PET-OMat-S (machine-learned potential) gives hcp cobalt (+2.4% biaxial strain in the (0001) plane, other dimensions held) an energy difference ΔE with respect to the unstrained lattice of 15.61 meV/atom and an average in-plane normal stress (+ tensile, − compressive) of 9.303 GPa.

In the lab, LaOF (R-3m) shows a volume of 15.96 Å³/atom (diffraction). DFT-PBEsol gives lanthanum oxyfluoride (space group P4/nmm) a volume per atom of 13.8 Å^3/atom.

DFT-PBEsol predicts that CaMnAsBi (space group I4/mmm) (+1.5% biaxial strain in the (001) plane) has a maximum site-projected spin moment of 3.490 μ_B.

DFT (LDA) predicts that Mg4GeSiO8 (space group P3m1) has a calculated minimum vertical band gap of 3.975 eV.

DFT-PBEsol predicts that an atomically thin sheet of Sn₂Pt₂S₄Te₃Se (+4.5% uniaxial strain along a shortest lattice vector, other dimensions held) has a mean nearest-neighbour distance of 2.530 angstrom, a thickness d from the bottommost to the topmost atom of 3.504 angstrom, a d_min(Te–first shell) of 2.663 angstrom and a maximum first-shell Te–neighbour separation r_max of 2.919 angstrom.

Measurements on AlTaO4 (C2/m) find a volume of 11.73 Å³/atom (diffraction). CHGNet 0.3.0 (machine-learned potential) predicts that aluminium tantalate (space group P-42₁m) has a volume per atom of 11.0 Å^3/atom.

DFT-PBEsol gives Pd3Ni3Si2 (space group Pmmm) a volume per atom of 12.2 Å^3/atom.

SevenNet-0 (machine-learned potential) gives Nb2CN (space group R-3m) (-0.5% biaxial strain in the (10-10) plane) a volume per atom of 11.3 Å^3/atom.

DFT-PBE gives Ru₁₁Mo (space group Pmm2) (+2% uniaxial strain along [100]) a maximum first-shell Ru–neighbour separation r_max of 2.785 angstrom and a mean transverse strain ε_trans of -0.477 %.

DFT-PBE gives ordered Sn₀.₁₂₅Ge₀.₈₇₅ (space group P-43m) a lowest zone-center optical phonon frequency (negative if imaginary) of 62.32 1/cm.

DFT-PBE gives Fe₅Ni₃ (space group Im-3m) a volume per atom of 11.7 Å^3/atom.

PET-OMat-S (machine-learned potential) gives SrCaRu₂O₆ (space group I-42m) (at 8 GPa) a volume per atom of 11.5 Å^3/atom.

In experiments on unstrained Ti4AlN3 (P63/mmc), the volume is 11.33 Å³/atom (diffraction). PET-OMAD-S+D3(BJ) (machine-learned potential) predicts that Ti4AlN3 (space group P63/mmc) (+3% biaxial strain in the (0001) plane) has a volume per atom of 11.1 Å^3/atom.

DFT (LDA) predicts that In₂Te₂S (space group R-3m) (remark: without LO-TO splitting) has a highest phonon wavenumber at q = 0 (without LO–TO splitting) of 187 1/cm.

DFT (LDA) predicts that Mg₂CdZnO₄ (space group P3m1) (P3m1 order with 20% unlike pairs) (remark: doubtful: it includes the strain energy of another functional's geometry) has a relative energy vs. the P3m1 ordering with 40% heteroatomic pairs of 5.853 meV/atom.

Experimentally, unstrained KCl (NaCl structure, Fm-3m) has a zone-centre TO phonon of 143 cm⁻¹ (298 K, IR reflectivity analysis). DFT (LDA) predicts that potassium chloride (on the lattice of RbCl) (remark: without LO-TO splitting) has a highest phonon wavenumber at q = 0 (without LO–TO splitting) of 110 1/cm.